According to LDA, AlB2As3 (#164) (at 1.5 GPa) has an atomic volume of 15 Å3/atom.

At the PBE level, the gallium aluminum arsenide GaAl2As3 (#63) (at 6 GPa) shows a density of states within about 0.4 eV of the Fermi energy of 0.384 states/eV per atom.

According to revPBE, intermetallic Ni2Cu3 (#12) (+1% biaxial strain in the (001) plane) has a computed Eg of 0.0 eV.

According to r2SCAN, Bi4AsO4Br (#12) (-3% biaxial strain in the (001) plane) (remark: doubtful: the gap is so narrow that the bands may be crossed or inverted) has a computed lowest direct band-gap energy E_dir of 0.425 eV.

At the PBE+D3(BJ) level, α-SnO (+2.4% biaxial strain in the (001) plane, other dimensions held) shows a total energy per atom referenced to zero strain of 9.683 meV/atom and a mean in-plane stress (negative in compression) of 3.833 GPa.

At the MACE-MPA-0 (machine-learned potential) level, intermetallic MnFePb4 (#97) shows a lowest ω_opt(Γ) (< 0 if imaginary) of -53.47 1/cm.

At the r2SCAN+rVV10 level, Cd4SSe3 (#47) (remark: doubtful: the gap is so narrow that the bands may be crossed or inverted) shows a computed lowest direct band-gap energy E_dir of 0.223 eV.

According to PBE, Cs2Pb2Cl3Br3 (P-4m2) (+3% biaxial strain in the (001) plane) has a directionally averaged hole effective mass (harmonic mean) of 0.221 mₑ and a mean in-plane stress (negative in compression) of 1.265 GPa.

According to PBE+U, the barium strontium manganese oxide BaSr2Mn2O7 (#139) has an atomic volume of 13 Å3/atom.

At the PET-OMAD-S (machine-learned potential) level, the tungsten molybdenum sulfide W2MoS9 (#65) shows a compression modulus of 74 GPa.

According to r2SCAN, intermetallic SrCaBi (#139) has a computed Eg of 0.0 eV.

According to PET-OMAD-S (machine-learned potential), intermetallic Ag2Bi (#166) has a ΔHf of 0.2 eV atom⁻¹.

According to PBEsol, the potassium sodium gallium telluride KNaGa2Te4 (#97) (+2% uniaxial strain along [110]) has a total energy per atom referenced to zero strain of 1.237 meV/atom and a uniaxial tensile stress (negative in compression) of 0.662 GPa.

At the PBE+D3(BJ) level, 1T-HfSe2 (#164) (+1.2% shear strain between [11-20] and [0001]) (remark: doubtful: the gap is so narrow that the bands may be inverted) shows a me* of 0.40 mₑ.

At the PBEsol level, the calcium magnesium osmium oxide Ca2MgOsO6 (#225) (on the lattice of Sr2MgOsO6) shows a total magnetic moment per atom of 0.2 μB/atom.

According to PBE+U, the potassium cobalt titanium oxide K3CoTi7O17 (#8) has an a-axis lattice constant of 15.76 Å, a b-axis length of 3.831 Å, a lattice parameter c of 12.08 Å and a β (conventional cell) of 96.20 degrees.

According to PBEsol, the hafnium titanium vanadium nitride HfTiVN3 (#107) (-0.5% biaxial strain in the (001) plane) has an a-axis lattice constant of 3.017 Å, a lattice parameter c of 12.95 Å, a density ρ of 9.001 g/cm3, an average distance from each atom to its closest neighbor of 2.055 Å, a d_min(Ti–first shell) of 1.997 Å and a distance from Ti to its farthest first-shell neighbor of 2.297 Å.

According to MACE-MPA-0 (machine-learned potential), the titanium vanadium carbide TiVC (#160) has an atomic volume of 12 Å3/atom.

According to PET-MAD-S 1.6 (machine-learned potential), the tantalum molybdenum nitride Ta5MoN6 (#187) (+2.4% biaxial strain in the (0001) plane) has an atomic volume of 11 Å3/atom.

At the PET-OMat-S (machine-learned potential) level, the gallium carbide GaC6 (#191) (remark: doubtful: it relaxed to a cell whose proportions differ from the given one's by over 8%) shows a ΔHf of 0.1 eV atom⁻¹.

At the PBEsol level, the zirconium titanium oxide ZrTi3O8 (#21) (+2.4% biaxial strain in the (100) plane, other dimensions held) shows a total energy per atom referenced to zero strain of 15.69 meV/atom and a mean in-plane stress (negative in compression) of 8.737 GPa.

At the HSE06@PBE level, 2H-WSSe (+1% biaxial strain in the (0001) plane) shows a computed Eg of 1.3 eV. In the lab, WSSe (P3m1) shows an optical gap of 1.9 eV (film, 1 layer, 0 K, photoluminescence).

According to PBEsol, GeSi3 (#8) (-1% biaxial strain in the (001) plane) (remark: doubtful) has a me* of 0.28 mₑ.

According to PBE, intermetallic MnFeCoNi5 (#25) (+3.6% biaxial strain in the (001) plane) has a density of states within about 0.2 eV of the Fermi energy of 0.750 states/eV per atom, a spin polarization near EF of -26.08 % and a largest single-site spin moment (m_max) of 3.099 Bohr magnetons.

According to PBE, half-Heusler MnIrSb (#216) (+2.25% biaxial strain in the (111) plane, other dimensions held) has a density of states within about 0.2 eV of the Fermi energy of 0.625 states/eV per atom, a mean carrier speed at the Fermi energy of 4.270 10⁵ m/s, a spin polarization near EF of 15.44 %, a largest single-site spin moment (m_max) of 4.079 Bohr magnetons, a total energy per atom referenced to zero strain of 15.79 meV/atom and a mean in-plane stress (negative in compression) of 5.463 GPa.

According to PBEsol, the cesium lead chloride CsPb2Cl5 (#140) (at 3 GPa) has an atomic volume of 26 Å3/atom. Experimentally, CsPb2Cl5 (I4/mcm) at ambient pressure has a volume of 30.19 Å³/atom (223 K, diffraction).

At the PBE level, the indium gallium aluminum selenide In2GaAlSe6 (#187) shows an atomic volume of 25 Å3/atom.

At the PBEsol level, InGa2Al2N5 (R3m) shows a computed lowest direct band-gap energy E_dir of 0.994 eV.

According to SevenNet-0 (machine-learned potential), the hafnium zirconium titanium oxide HfZrTiO6 (#156) has an atomic volume of 11 Å3/atom.

According to GLLB-SC, Cd2SSe (#156) has a me* of 0.13 mₑ.

At the PBEsol level, intermetallic Ru2Rh (#15) (+1.2% uniaxial strain along [001]) shows a density of states within about 0.2 eV of the Fermi energy of 0.875 states/eV per atom.

At the PBE+D3(BJ) level, the silver copper gallium selenide AgCuGa2Se4 (#82) (remark: doubtful: it includes the strain energy of another functional's geometry) shows a ΔHf of -0.4 eV atom⁻¹.